Task: estimate the DFT-HSE06 result for MgCu$_{2}$SiSe$_{4}$ in Pmn2$_{1}$, #31 (+6.75% shear strain between [010] and [100]).
Answer: calculated direct band gap 2.045 eV

Task: estimate the DFT-HSE06 result for Lu$_{2}$Se$_{3}$ in P$\bar{3}$m1, #164.
Answer: calculated direct band gap 3.519 eV and energy relative to the R$\bar{3}$c phase 46.24 meV per atom

Task: estimate the DD-r2SCANH result for CaIn$_{2}$S$_{3}$O in Cm, #8.
Answer: calculated direct band gap 3.152 eV

Task: estimate the r2SCAN0 result for Na$_{4}$GaBr$_{5}$ in I4/m, #87.
Answer: calculated direct band gap 4.713 eV

Task: estimate the DFT-r2SCAN result for Rb$_{2}$PtF$_{4}$Cl$_{2}$ in I4/mmm, #139 (on the lattice of Cs2PtF4Cl2).
Answer: calculated direct band gap 2.389 eV

Q: What does HLE16 give for HfGeO$_{4}$ in I4$_{1}$/amd, #141?
A: The calculated direct band gap is 5.014 eV.

Task: estimate the DFT-r2SCAN result for NaRhSSe in R3m, #160.
Answer: calculated direct band gap 1.095 eV

Task: estimate the DFT-r2SCAN result for SrCaAuBi in F-43m.
Answer: calculated direct band gap 0.553 eV

Q: What does r2SCANh give for Ca$_{6}$Se$_{3}$O$_{2}$ in C2/m, #12 (-0.5% biaxial strain in the (001) plane)?
A: The calculated direct band gap is 1.072 eV, the E$_{strain}$ is 0.440 meV per atom and the mean in-plane normal stress in the tension-positive convention is -0.628 GPa.

Task: estimate the SCAN0 result for Ga$_{5}$AlAs$_{4}$Sb$_{2}$ in Pmm2, #25.
Answer: calculated direct band gap 1.542 eV

Task: estimate the HSEsol result for Ga2AlP2Sb in I-4m2 (at 1.5 GPa).
Answer: calculated direct band gap 1.253 eV

Task: estimate the DD-r2SCANH result for SrSnO$_{2}$ in Pmmn, #59.
Answer: calculated direct band gap 2.456 eV

Task: estimate the DFT-r2SCAN result for CaMg$_{7}$O$_{8}$ in P3m1, #156.
Answer: calculated direct band gap 4.064 eV

Task: estimate the r2SCAN0 result for chalcopyrite CdSiP$_{2}$ (-1.5% biaxial strain in the (001) plane).
Answer: calculated direct band gap 2.971 eV
As measured, unstrained CdSiP2 (chalcopyrite, I-42d) has a smallest direct gap of 2.71 eV (90 K, thermoreflectance).

Task: estimate the HISS result for Mg$_{2}$Pb$_{2}$SnS$_{5}$ in R3m, #160.
Answer: calculated direct band gap 1.440 eV and reciprocal of the direction-averaged inverse hole effective mass 0.299 m_0

Q: What does LC-ωPBE give for Fr$_{2}$Tl$_{2}$I$_{3}$Br in Pm, #6 (-2% uniaxial strain along [001])?
A: The calculated direct band gap is 8.309 eV.

Task: estimate the DFT-r2SCAN result for Rb$_{2}$Cu$_{2}$HfS$_{4}$ in C222, #21 (+1.5% uniaxial strain along [001]).
Answer: calculated direct band gap 2.643 eV

Task: estimate the DFT-HSE06 result for AgSnGaF$_{6}$ in P312, #149.
Answer: calculated direct band gap 4.645 eV

Task: estimate the DFT-HSE06 result for YSF in P-6m2.
Answer: calculated direct band gap 2.801 eV

Q: What does AK13 give for Ag$_{2}$In$_{2}$Se$_{3}$Te in C2, #5?
A: The calculated direct band gap is 1.048 eV.

Q: What does r2SCAN+D3(BJ) give for NbSe$_{2}$Br$_{2}$ in C2/m, #12 (on the lattice of NbSe2I2)?
A: The calculated direct band gap is 1.262 eV.

Q: What does B1WC give for Ba$_{2}$MgF$_{6}$ in I4/mmm, #139?
A: The calculated direct band gap is 8.686 eV.

Task: estimate the PBE0 result for FrAuSe in Cmcm, #63 (on the lattice of FrAuS).
Answer: calculated direct band gap 2.793 eV

Q: What does revTPSS give for InPS$_{3}$Se in P1, #1 (+3% uniaxial strain along [001], other dimensions held)?
A: The calculated direct band gap is 2.459 eV.

Task: estimate the SCAN0 result for BaCaSnO$_{4}$ in Cmcm, #63 (on the lattice of BaSrSnO4).
Answer: calculated direct band gap 5.201 eV

Task: estimate the GW (G0W0 from HSE06) result for ZnAlAsSe in R3m, #160.
Answer: calculated direct band gap 2.901 eV

Q: What does DFT-r2SCAN give for Sr3Al2As4 in C2/m?
A: The calculated direct band gap is 0.646 eV.

Task: estimate the DFT-HSE06 result for IrAlS in Pmn2$_{1}$, #31 (on the lattice of IrGaS).
Answer: calculated direct band gap 1.592 eV

Task: estimate the DFT-HSE06 result for Ba$_{3}$CaFe$_{2}$O$_{9}$ in P$\bar{3}$m1, #164.
Answer: calculated direct band gap 2.268 eV and highest spin magnetic moment among all atomic sites 2.705 μ_B

Task: estimate the DFT-HSE06 result for BaIn$_{2}$PbCl$_{6}$ in R3, #146 (on the lattice of SrIn2PbCl6).
Answer: calculated direct band gap 4.117 eV

Task: estimate the DFT-HSE06 result for chalcopyrite AgAlSe$_{2}$.
Answer: calculated direct band gap 2.326 eV
When AgAlSe2 (I-42d) is measured, the band gap is 2.55 eV.

Task: estimate the DFT (LDA) result for Nowotny–Juza LiZnP (-2% biaxial strain in the (111) plane).
Answer: calculated direct band gap 1.533 eV